First-principles data

Zr2AlC MAX phase (P63/mmc), (11-20) surface, 6.6 Å film | DFT-PBEsol | DOS within ~0.2 eV of E$_{F}$ 0.680 states/eV per atom
GaBAsN (Cm, no. 8) | DFT-PBEsol | mass per unit volume 5.631 g/cm³ | average nearest-neighbor distance ⟨d$_{NN}$⟩ 1.806 Å | length of lattice vector a 5.687 Å | b lattice parameter 9.714 Å | length of lattice vector c 5.428 Å | lattice angle β of the conventional cell 91.11 °
Ni$_{12}$Ge$_{2}$AlSi (I4/mmm, no. 139) | MACE-MPA-0 (machine-learned potential) | bulk modulus 183 GPa
Cs$_{3}$BrI$_{2}$ (Cmmm, no. 65), neutral V$_\text{Cs}$ (next to 4 Br, 6 Cs and 4 I), simulation box of 24 atoms | PBE+D3(BJ) | calculated largest energy gap near the Fermi level 4.129 eV | calculated energy of the lowest unoccupied state relative to the highest occupied state 0.000 eV
HfZr2AlC4 (Pmmm) | SevenNet-0 (machine-learned potential) | VRH shear modulus G 141.7 GPa | isotropic Young's modulus in the Voigt–Reuss–Hill (VRH) scheme 355.3 GPa | Poisson's ratio (Hill) 0.253
Sc2In2AlN5 (Imm2) | DFT-PBE | formation energy per atom -0.78 eV per atom
(11$\bar{2}$0)-oriented B$_{2}$NP surface (R3m, no. 160), d$_{slab}$ = 8.7 Å | revPBE | calculated lowest direct band-gap energy E$_{dir}$ 0.992 eV
periclase (MgO), (001)-oriented surface, d$_{slab}$ = 8.5 Å | DFT-HSE06 | E$_{vac}$ − E$_{VBM}$ 6.37 eV [lab value: MgO (Fm-3m): ionisation energy = 6.7 eV (MIES)]
PtPdTe2S2 (Pm), Br substituting for S (next to 2 Pd and 1 Pt), 1 in 8 | DFT (LDA) (remark: doubtful: it includes the strain energy of another functional's geometry) | substitution energy E$_{sub}$ 0.22 eV
GeSSe (P3m1) | rev-vdW-DF2 | DOS within ~0.4 eV of E$_{F}$ 0.235 states/eV per atom
wurtzite HgTe (P63mc), (10-10) surface, 12.0 Å film | MACE-MPA-0 (machine-learned potential) | surface energy per unit area 0.08 J/m²
(110)-oriented CsCl-type LiHg surface (Pm$\bar{3}$m, no. 221), d$_{slab}$ = 4.6 Å | DFT-PBEsol | work function φ 3.43 eV
1T-SnS$_{2}$ | PBE+D3(BJ) | cell volume per atom 22.4 Å3/atom
SnO$_{2}$, nanosheet | DFT-PBEsol | electron affinity χ 5.66 eV
InScO$_{3}$ (R3c, no. 161), Pb$_\text{In}$, substituted fraction x = 1/8 | r2SCAN+rVV10 | total spin moment per cell 1 μ_B | largest local spin magnetic moment μ$_{spin}$ 0.157 μ_B
(100)-oriented monoclinic WP$_{2}$ surface, d$_{slab}$ = 14.9 Å | DFT-PBE | average nearest-neighbor distance ⟨d$_{NN}$⟩ 2.418 Å | z$_{max}$ − z$_{min}$ of the slab's atomic positions 13.24 Å | closest atom–atom distance 2.219 Å
corundum-type In2O3 (R-3c), (0001) surface, 9.7 Å film | SevenNet-l3i5+D3(BJ) (machine-learned potential) | surface energy per unit area 1.30 J/m²
(10$\bar{1}$1)-oriented Fe$_{2}$Ni$_{3}$ surface (R$\bar{3}$m, no. 166), d$_{slab}$ = 6.4 Å | DFT-PBEsol | DOS within ~0.2 eV of E$_{F}$ 1.228 states/eV per atom | spin polarisation in the vicinity of the Fermi level -71.59 % | largest local spin magnetic moment μ$_{spin}$ 2.793 μ_B
Li$_{2}$TiF$_{6}$ (P4$_{2}$/mnm, no. 136) | HSE03 | calculated largest energy gap near the Fermi level 6.362 eV | calculated energy of the lowest unoccupied state relative to the highest occupied state 6.362 eV
(001)-oriented orthorhombic NiGe surface (Pnma, no. 62), d$_{slab}$ = 8.6 Å | DFT-PBEsol | surface energy per unit area 1.68 J/m²
NbMoSSe$_{3}$ (P3m1, no. 156), Cl$_\text{S}$ (next to 3 Nb), substituted fraction x = 1/6 | PBE+D3(BJ) | DOS within ~0.4 eV of E$_{F}$ 0.343 states/eV per atom
ZrSiO4, (110) film, about 9 Å thick, with S for the outermost O | HSE06@PBE | calculated lowest direct band-gap energy E$_{dir}$ 3.646 eV
RuIr (R$\bar{3}$m, no. 166) | SevenNet-l3i5 (machine-learned potential) | cell volume per atom 14.2 Å3/atom
(11$\bar{2}$0)-oriented GaBSb$_{2}$ surface (R3m, no. 160), d$_{slab}$ = 8.0 Å | DFT-PBEsol | surface energy per unit area 0.52 J/m²
Cs$_{2}$CrS$_{2}$ (Ibam, no. 72) | DFT-PBEsol | formation energy per atom -0.86 eV per atom
ZrSn$_{2}$SSe$_{5}$ (P3m1, no. 156), In$_\text{Sn}$ (site 2 of 2), substituted fraction x = 1/8 | DFT (LDA) (remark: doubtful) | total spin moment per cell 0.000 μ_B | largest local spin magnetic moment μ$_{spin}$ 0.000 μ_B
Pb2Cd3HgSe2Te4 (Cm) | PBE0 | calculated E$_{gap}$ 2.15 eV
BaAu$_{2}$O$_{4}$ (I4$_{1}$/a, no. 88) | DFT-PBE | length of lattice vector a 6.574 Å | length of lattice vector c 10.35 Å | mass per unit volume 8.843 g/cm³ | average nearest-neighbor distance ⟨d$_{NN}$⟩ 2.139 Å | average nearest-neighbor distance around Ba (CN = 8) 2.805 Å [lab value: a = 6.43, c = 10.251 Å (diffraction)]
CsHgSbS$_{3}$ (Cmc2$_{1}$, no. 36) | DFT (LDA) | mass per unit volume 5.576 g/cm³ | average nearest-neighbor distance ⟨d$_{NN}$⟩ 2.629 Å | length of lattice vector a 4.060 Å | b lattice parameter 14.80 Å | length of lattice vector c 10.93 Å | average nearest-neighbor distance around S (CN = 3) 2.641 Å
cubic antiperovskite Ca$_{3}$NSb, Se$_\text{Sb}$, substituted fraction x = 1/7 | DFT (LDA) | calculated largest energy gap near the Fermi level 0.380 eV | calculated energy of the lowest unoccupied state relative to the highest occupied state 0.000 eV
(110)-oriented thortveitite-type Mg$_{2}$As$_{2}$O$_{7}$ surface, d$_{slab}$ = 15.5 Å | DFT-r2SCAN | electron affinity χ 4.30 eV
ZrTi3Si8 (Amm2), neutral Ti-on-Si antisite (next to 4 Si, 2 Ti and 2 Zr), 36-atom cell | vdW-DF-C09 | DOS within ~0.4 eV of E$_{F}$ 0.386 states/eV per atom